Calculated properties

compound  symmetry  system  method  remark  result  expt.
PtSSe  C2/m  (100) biaxial strain, ε = +1.2%  optPBE-vdW  -  computed smallest valence-to-conduction band gap at the same k-point 0.859 eV  -
PbCd<sub>3</sub>Se<sub>2</sub>S<sub>2</sub>  C2  +1.5% [001]/[010] shear strain  DFT-HSE06  -  computed band gap E<sub>g</sub> 2.17 eV  -
SrCu2O2  I41/amd  -1% uniaxial strain along [001]  DFT-r2SCAN  -  mean atomic volume 14.7 Å^3/atom  -
cubic BaMoO<sub>3</sub>  -  -0.5% uniaxial strain parallel to [001]  DFT-PBEsol  -  DOS near E<sub>F</sub> (about ±0.2 eV) 0.365 states/eV per atom; E(ε) − E(0) 0.170 meV/atom; longitudinal stress in uniaxial tension (+) or compression (−) -1.065 GPa  -
BaPbBiTaO<sub>6</sub>  Cm  -  r2SCAN+rVV10  -  directionally averaged hole effective mass (harmonic mean) 0.501 m₀  -
lead tungstate (PbWO<sub>4</sub>)  Cmcm  -  DFT-PBEsol  without LO-TO splitting  ω<sub>max</sub>(Γ) 875 cm^-1  PbWO4 (scheelite, I41/a): highest zone-centre phonon 906 cm⁻¹ (300 K, Raman scattering)
cobalt monogermanide (CoGe)  Pnma  (010) biaxial strain, ε = -3%  PET-OMAD-S (machine-learned potential)  without LO-TO splitting  ω<sub>max</sub>(Γ) 309 cm^-1  -
Mg5CdO6  P2/m  -  DFT-r2SCAN  -  mean atomic volume 10.0 Å^3/atom  -
ZrGeO4  I-4m2  -  DFT-PBEsol  doubtful  directionally averaged hole effective mass (harmonic mean) 5.330 m₀  -
InGa<sub>5</sub>Sb<sub>6</sub>  P3m1  -  DFT-r2SCAN  -  formation energy from the elements -0.21 eV atom⁻¹  -
beta-tungsten trioxide  Pbcn  -1% uniaxial strain parallel to [100]  CHGNet 0.3.0 (machine-learned potential)  -  E(ε) − E(0) 0.704 meV/atom; longitudinal stress in uniaxial tension (+) or compression (−) -1.444 GPa  -
TaRuRhGa  F-43m  -  MS0  -  DOS near E<sub>F</sub> (about ±0.2 eV) 0.984 states/eV per atom; average electron speed at the Fermi level 2.376 10⁵ m/s  -
Rh<sub>2</sub>NiSb  I4/mmm  -  SevenNet-l3i5 (machine-learned potential)  -  Hill shear modulus 45.52 GPa; polycrystalline Young's modulus (Hill) 126.7 GPa; C<sub>11</sub> 246.3 GPa; C<sub>12</sub> 156.1 GPa; C<sub>13</sub> 177.1 GPa; C<sub>33</sub> 249.5 GPa  -
ordered CuGaSe<sub>0.5</sub>S<sub>0.5</sub>Te  C2  -  DFT-PBEsol  -  Hill shear modulus 28.98 GPa; polycrystalline Young's modulus (Hill) 75.72 GPa; max. Γ phonon freq. (computed cell) 300.7 cm^-1; CuGaSTe–CuGaSeTe mixing energy (I212121 endmembers as reference) -1.935 meV/atom; Poisson's ratio ν<sub>H</sub> in the Hill approximation 0.306; speed of sound (longitudinal, polycrystalline) 4.276 km/s  -
MnGa2Sn6  P-62m  -  HSE12  not the ground state  computed band gap E<sub>g</sub> 0.00 eV  -
CoPdCu<sub>2</sub>N  P4/mmm  -  MACE-MPA-0 (machine-learned potential)  -  bulk elastic modulus 142 GPa  -
Cu4SnTe4  I-42m  -  DFT-PBEsol  -  bulk elastic modulus 56 GPa  -
L12 Ni<sub>3</sub>Co  Pm-3m  (001) biaxial strain, ε = +1.6%  DFT-PBEsol  -  DOS near E<sub>F</sub> (about ±0.2 eV) 1.531 states/eV per atom; average electron speed at the Fermi level 2.178 10⁵ m/s; spin polarisation near the Fermi level -79.24 %; max. atomic spin moment m<sub>s</sub> 1.718 μ_B; E(ε) − E(0) 4.958 meV/atom; average in-plane stress (σ<sub>xx</sub> + σ<sub>yy</sub>)/2 (tensile > 0) 4.326 GPa  unstrained Ni3Co (Fm-3m): ordered moment 1.9 μB (for Co, neutron diffraction)
ordered Mg<sub>0.25</sub>Hg<sub>0.75</sub>S  C2/m  -  DFT-HSE06  -  wavenumber of the lowest-lying optical phonon at the Brillouin zone centre (negative if imaginary) -98.63 cm^-1  -
B3P2Sb  P3m1  +1.5% biaxial strain in the (0001) plane  DFT-r2SCAN  -  lattice constant a 3.434 angstrom; lattice constant c 8.294 angstrom; mass density 4.239 g/cc; avg. NN distance r<sub>NN</sub> 2.003 angstrom; shortest Sb–neighbor distance in the first coordination shell 2.168 angstrom; distance from antimony to the furthest atom in its first coordination sphere 2.295 angstrom  -
Mn<sub>2</sub>GaB<sub>6</sub>  R-3m  at the lattice parameters of Al<sub>2</sub>GaB<sub>6</sub>  DFT-HSE06  without LO-TO splitting  ω<sub>max</sub>(Γ) 907 cm^-1  -
Ag<sub>2</sub>CdGeTe<sub>4</sub>  I-42m  -  DFT-PBEsol  without LO-TO splitting  ω<sub>max</sub>(Γ) 217 cm^-1  -
MgLuCu<sub>2</sub>  Fm-3m  -  HISS  -  wavenumber of the lowest-lying optical phonon at the Brillouin zone centre (negative if imaginary) 84.08 cm^-1  -
CsHSe  Pm  -  r2SCAN+rVV10  doubtful  directionally averaged hole effective mass (harmonic mean) 0.892 m₀  -
NaBiHf<sub>2</sub>O<sub>6</sub>  R3  +3% uniaxial strain parallel to [11-20]  DFT-r2SCAN  without LO-TO splitting  ω<sub>max</sub>(Γ) 791 cm^-1  -
W<sub>6</sub>IrNi  Pm-3  at the lattice parameters of Nb<sub>6</sub>IrNi  SCAN  -  DOS near E<sub>F</sub> (about ±0.2 eV) 1.171 states/eV per atom  -
ordered Ta<sub>0.25</sub>Nb<sub>0.75</sub>Mo  Pmmm  -  DFT-r2SCAN  -  formation energy from the elements -0.15 eV atom⁻¹  -
MgZn2S3  I-4m2  at 2 GPa  DFT-PBEsol  without LO-TO splitting  ω<sub>max</sub>(Γ) 399 cm^-1  -
Ga<sub>5</sub>N<sub>2</sub>AsSb<sub>2</sub>  Cm  -  DFT (LDA)  -  mean atomic volume 18.8 Å^3/atom  -
Pt₂CuB  No. 74  -  PET-MAD-S 1.6 (machine-learned potential)  -  formation energy from the elements -0.08 eV atom⁻¹  -
Ca2Hg2SiGe  P-6m2  -  DFT-PBEsol  -  wavenumber of the lowest-lying optical phonon at the Brillouin zone centre (negative if imaginary) -83.02 cm^-1  -
BaCa  Fd-3m  -  DFT-r2SCAN  -  mean atomic volume 52.0 Å^3/atom  -